{"formula": "Tm2MgO4", "sg": "Fd-3m, no. 227", "xc": "HSE06", "remark": "4f levels left out", "computed lowest direct bandgap [eV]": 5.77}
{"formula": "KF2", "sg": "I4/mmm, no. 139", "xc": "r2SCAN+rVV10", "ΔE_f [eV atom⁻¹]": -2.1}
{"formula": "CsAg2As", "sg": "I4_1/amd, no. 141", "xc": "HSE06", "computed lowest direct bandgap [eV]": 1.33}
{"formula": "BaMo3O3N2", "sg": "P-4m2, no. 115", "case": "compare: mixture", "xc": "RPBE against the same mixture", "RPBE energy relative to the mixture of competing phases [meV per atom]": 29}
{"formula": "Cd(OH)2", "sg": "Pmn21", "xc": "r2SCAN+D4, quasi-harmonic to first order", "α_V/3 at 300 K (r2SCAN) [10⁻⁶/K]": 15.5, "mean linear CTE (300–1000 K, r2SCAN) [10⁻⁶/K]": 17.8, "average Grüneisen parameter at 300 K (r2SCAN)": 1.08, "r2SCAN thermal pressure coefficient at 300 K [MPa/K]": 2.87}
{"formula": "Ca2AsBr", "sg": "R-3m", "xc": "HSEsol", "computed lowest direct bandgap [eV]": 2.20, "ρ [g/cm3]": 3.53, "E_hull (compound itself excluded from the hull) [meV per atom]": 11}
{"formula": "LuIr3B2", "sg": "P6/mmm, no. 191", "case": "no spin", "xc": "r2SCAN", "G [GPa]": 136, "Young modulus [GPa]": 348}
{"formula": "MoO3", "sg": "P2_1/c, no. 14", "xc": "HSE06", "computed lowest direct bandgap [eV]": 3.22, "experiment": "MoO3 (orthorhombic alpha-MoO3, Pnma): smallest direct gap = 3.2 eV (nanostructure, diffuse reflectance spectroscopy)"}
{"formula": "AgNi2F6", "sg": "P2_1/c, no. 14", "xc": "r2SCAN", "average volume per atom [Å³ per atom]": 12}
{"formula": "RbBaSi4", "sg": "C222_1, no. 20", "xc": "r2SCAN", "ΔE_f [eV atom⁻¹]": -0.1}
{"formula": "BiIrSe2S", "sg": "Pnma, no. 62", "xc": "HSE06", "computed lowest direct bandgap [eV]": 1.72}
{"formula": "Rb3LiBe4As4", "sg": "Cm, no. 8", "xc": "r2SCAN+rVV10", "G [GPa]": 13, "Young modulus [GPa]": 32}
{"formula": "SrMn(PO4)2", "sg": "P-3", "xc": "r2SCAN+U", "ΔE_f [eV atom⁻¹]": -2.6}
{"formula": "BaFeON", "sg": "I2_12_12_1, no. 24", "xc": "r2SCAN+rVV10", "ρ [g/cm3]": 5.87, "E_coh [eV atom⁻¹]": 5.07}
{"formula": "V7Ir9", "sg": "I4/mmm, no. 139", "xc": "PBE", "ρ [g/cm3]": 15.50, "E_hull (compound itself excluded from the hull) [meV per atom]": 36, "E_coh [eV atom⁻¹]": 6.97, "N(E_F) [per eV per atom]": 0.94}
{"formula": "K2Co3O5", "sg": "Pmmn, no. 59", "xc": "r2SCAN+U", "ρ [g/cm3]": 4.17, "E_hull (compound itself excluded from the hull) [meV per atom]": 93}
{"formula": "Sr4OI6", "sg": "P6_3mc, no. 186", "xc": "r2SCAN+rVV10", "ΔE_f [eV atom⁻¹]": -2.2}
{"formula": "Mo3P2O14", "sg": "R32, no. 155", "xc": "a learned potential, which relaxed it where DFT didn't", "MLIP-relaxed volume [Å³ per atom]": 13.40, "MLIP formation energy of the MLIP-relaxed structure [eV atom⁻¹]": -2.049, "E_hull (ML potential only, no DFT relaxation) [meV per atom]": 84}
{"formula": "Rb4HgCl6", "sg": "Im-3m, no. 229", "xc": "HSE06", "computed band gap [eV]": 3.7}
{"formula": "CsTl2NbSe4", "sg": "I-42m", "xc": "r2SCAN+rVV10", "computed band gap [eV]": 2.3}
{"formula": "LuCo2Al", "sg": "Fm-3m, no. 225", "xc": "LDA", "ΔE_f [eV atom⁻¹]": -0.4}
{"formula": "CaCoOS", "sg": "P6_3mc, no. 186", "xc": "r2SCAN", "maximum local magnetic moment [μ_B]": 2.16, "μ_0M_s [T]": 0.00, "FM stabilisation energy against the most favourable competing order [meV per magnetic atom]": -36, "experiment": "ordered moment = 2.72 μB (for Co, 8 K, neutron powder diffraction)"}
{"formula": "CuIrF7", "sg": "C2/m, no. 12", "xc": "r2SCAN", "net magnetic moment μ [μB per atom]": 0.0}
{"formula": "Mg3BrCl5", "sg": "P6_3cm, no. 185", "xc": "r2SCAN+rVV10", "ρ [g/cm3]": 2.65, "E_hull (compound itself excluded from the hull) [meV per atom]": 4, "E_coh [eV atom⁻¹]": 3.64}
{"formula": "Ca2Pt3O8", "sg": "R-3m, no. 166", "xc": "HSE06", "computed band gap [eV]": 3.0}
{"formula": "PdSeS", "sg": "P3m1, no. 156", "xc": "r2SCAN+rVV10", "average volume per atom [Å³ per atom]": 19}
{"formula": "Bi3O3(OH)S", "sg": "Cmc2_1, no. 36", "xc": "r2SCAN+rVV10", "average volume per atom [Å³ per atom]": 15}
{"formula": "RbCuNiC3N3", "sg": "Cm, no. 8", "xc": "the learned potential PET-OMATPES, at its own relaxed structure and not DFT's", "MLIP-relaxed volume [Å³ per atom]": 17.17, "formation energy ΔE_f with structures relaxed and evaluated by a machine-learned interatomic potential [eV atom⁻¹]": 0.106, "energy relative to competing phases from a machine-learning potential at its own optimized geometries [meV per atom]": 277}
{"formula": "Ba2MnFeO5", "sg": "Aem2", "xc": "r2SCAN", "net magnetic moment μ [μB per atom]": 0.0}
{"formula": "TlRhZrS4", "sg": "C2/c, no. 15", "xc": "r2SCAN+rVV10", "ρ [g/cm3]": 5.79, "E_hull (compound itself excluded from the hull) [meV per atom]": 106, "E_coh [eV atom⁻¹]": 4.80}
{"formula": "AgMgVO4", "sg": "R-3, no. 148", "xc": "r2SCAN", "average volume per atom [Å³ per atom]": 14}
{"formula": "wurtzite-stannite Cu2CdSiSe4", "xc": "HSE06", "computed band gap [eV]": 1.6}